Formula & Space group & Case & Method & Remark & Average volume per atom [A^3/atom] & measured \\
\hline
cubic Sn2CaSrO6 & Fm-3m & under 7.5 GPa & DFT-r2SCAN & - & 13 & - \\
Mg4Zn3O7 & R-3m & R-3m order with 14% unlike pairs & MACE-MPA-0 (machine-learned potential) & - & 10 & - \\
monoclinic AgSbS2 & C2/c & +1.5% uniaxial strain parallel to [001] & DFT-PBE & - & 25 & unstrained AgSbS2 (C2/c): volume = 23.17 Å³/atom (diffraction) \\
YAl3N4 & Pm & - & DFT-PBEsol & - & 12 & - \\
delta2-MoN & - & +0.5% isotropic strain within the (0001) plane & PET-OMat-S (machine-learned potential) & - & 10 & unstrained MoN (P63mc): volume = 10.01 Å³/atom (diffraction) \\
In2Ga5As7 & P1 & -2.4% biaxial strain in the (100) plane & DFT-PBE & doubtful: it relaxed to a cell whose proportions differ from the given one's by over 8% & 25 & - \\
In2AlSbAs2 & P3m1 & -1.6% biaxial strain in the (0001) plane & PET-OMat-S+D3(BJ) (machine-learned potential) & - & 28 & - \\
SnSiO3 & Cm & - & DFT-PBEsol & - & 13 & - \\
NaLiSi2 & Imm2 & - & DFT-PBE & - & 27 & - \\
orthorhombic SnHfSe4 & Cmmm & - & DFT (LDA) & - & 26 & - \\
orthorhombic ZrPbBi2O6 & Pmm2 & - & DFT-PBEsol & - & 17 & - \\
brownmillerite In2Ba2O5 & - & -1% uniaxial strain parallel to [100] & DFT-PBEsol & - & 17 & unstrained In2Ba2O5 (Ima2): volume = 16.97 Å³/atom (diffraction) \\
tetragonal TiAg2Cs2S4 & P4_2/mcm & - & DFT (LDA) & - & 25 & volume = 27.35 Å³/atom (153 K, diffraction) \\
rhombohedral CdCs2S2O6 & R-3m & - & SevenNet-0+D3(BJ) (machine-learned potential) & - & 17 & - \\
AlN & - & - & DFT-r2SCAN & - & 10 & volume = 10.43 Å³/atom (diffraction) \\
trigonal InBNSb & P3m1 & -0.75% isotropic strain within the (11-20) plane & DFT-PBE & - & 18 & - \\
MgZnF4 & I41/amd & at 7.5 GPa & PET-OMat-S (machine-learned potential) & - & 10 & - \\
tetragonal SnMnAg2S4 & I-42m & +1% isotropic strain within the (001) plane & DFT-PBEsol & - & 23 & - \\
orthorhombic Ta3Hf & Cmmm & -1.5% uniaxial strain parallel to [001] & DFT-PBEsol & - & 18 & - \\
B1 ZrN & - & - & revPBE & - & 12 & volume = 11.99 Å³/atom (diffraction) \\
monoclinic WTeMo2O12 & Cm & -0.5% isotropic strain within the (001) plane & DFT-PBEsol & - & 14 & - \\
hexagonal Mn2OS & P-6m2 & under 10 GPa & PET-OMat-S (machine-learned potential) & - & 14 & - \\
hexagonal Si3N4 & P6_3/m & 15 GPa, relaxed from the P63 structure & SevenNet-0+D3(BJ) (machine-learned potential) & - & 10 & Si3N4 (P63/m) at ambient pressure: volume = 10.40 Å³/atom (295 K, diffraction) \\
triclinic Fe7MnBi4O18 & P1 & - & PBE+U & - & 14 & - \\
luzonite-type GaIn3As4 & P-43m & - & PBE+D3 & - & 28 & - \\
rhombohedral GaZnPtLa & R3m & - & DFT-PBEsol & - & 21 & - \\
tetragonal AlScO3 & I4/mcm & under 8 GPa & PET-OMAD-S (machine-learned potential) & - & 9 & AlScO3 (Pnma) at ambient pressure: volume = 9.30 Å³/atom (293 K, diffraction) \\
hexagonal NbScTe4 & P-6m2 & - & PBE+D3(BJ) & - & 27 & - \\
ScAu2 & Fd-3m & - & DFT-PBEsol & - & 19 & - \\
Al2AsSb & P-4m2 & P-4m2 order & DFT-PBEsol & - & 26 & - \\
MnBi & P63/mmc & at 6 GPa & revTPSS & - & 20 & MnBi (P63/mmc) at ambient pressure: volume = 24.50 Å³/atom (diffraction) \\
trigonal AlGaInAs3 & P3m1 & - & DFT-PBEsol & - & 25 & - \\